Computed values

DFT-r2SCAN gives neutral hydrogen in an interstitial position (H(i)) in PtNiCuAl intermetallic (No. 47) (vs. pure elements, 32 atoms/cell) an energy of formation of 0.34 eV. WC predicts that a germanium-for-aluminum substitution (Ge(Al)) (site 2 of 5) in CoAl7 intermetallic (No. 10) (doped with 3.57% germanium) has an electronic density of states near the Fermi level (within about 0.4 eV) of 0.453 states/eV per atom. DFT-r2SCAN gives MgZn2 intermetallic (No. 15) a volume per atom of 16.3 Å³/atom. Measurements on MgZn2 (P63/mmc) find a volume of 16.23 Å³/atom (diffraction). rMS-RPBEl predicts that a neutral Cu-on-Bi antisite (8-fold site) in CuTi2Bi3 (P-4m2) (24-atom cell, from the pure elements) (remark: doubtful: it includes the strain energy of another functional's geometry) has an energy of formation of 1.47 eV. RS-DDH gives neutral hydrogen in an interstitial position (H(i)) in RbCrCl3 (rubidium chromium chloride) (No. 15) (40-atom supercell) (remark: not the ground state) a calculated width of the largest electronic gap close to E_F of 3.858 eV, a calculated energy gap between occupied and unoccupied states of 3.858 eV, a M_tot per cell of 31 μB and a maximum site-projected spin moment of 3.598 μB. SCAN+rVV10 predicts that ScSbSe (No. 129) (remark: doubtful: it includes the strain energy of another functional's geometry) has an enthalpy of formation of -1.22 eV atom⁻¹. DFT-r2SCAN predicts that an oxygen-for-nitrogen substitution (O(N)) (next to 3 Ta and 2 Y) in YTa2N4 (yttrium tantalum nitride) (No. 63) (1 out of 24) has an a of 3.122 Å, a unit-cell parameter b of 10.16 Å, a lattice constant c of 10.32 Å, an average distance from the dopant site to its 5 nearest neighbors of 2.316 Å and a ΔV/V (per-atom volumes) of 0.115 %. r2SCAN+D3(BJ)-ATM predicts that a neutral Bi vacancy in KBa2BiO (P4/mmm) (40-atom cell) (remark: doubtful) has a M_tot per cell of 0.250 μB and a maximum site-projected spin moment of 0.004 μB. r2SCAN-L predicts that a (001) film of MgAs2 (about 8 Å thick, with Bi for the outermost As) has an electron affinity (EA) of 3.21 eV. DFT-r2SCAN gives a (100) film of Ta4Cr (about 7 Å thick ({210} on the underlying cubic axes), with V for the outermost Ta) (remark: doubtful) a net magnetic moment μ of 0.84 μB/atom. DFT-HSE06 gives a (110) slab of Hf5CN4 (No. 12) (12.1 Å thick layer) an electronic density of states near the Fermi level (within about 0.2 eV) of 0.227 states/eV per atom. DFT-r2SCAN predicts that a cadmium-for-silver substitution (Cd(Ag)) (site 4 of 4) in Sr2Ag5Al3 intermetallic (No. 21) (1 out of 15) has an energy of substitution of -0.05 eV.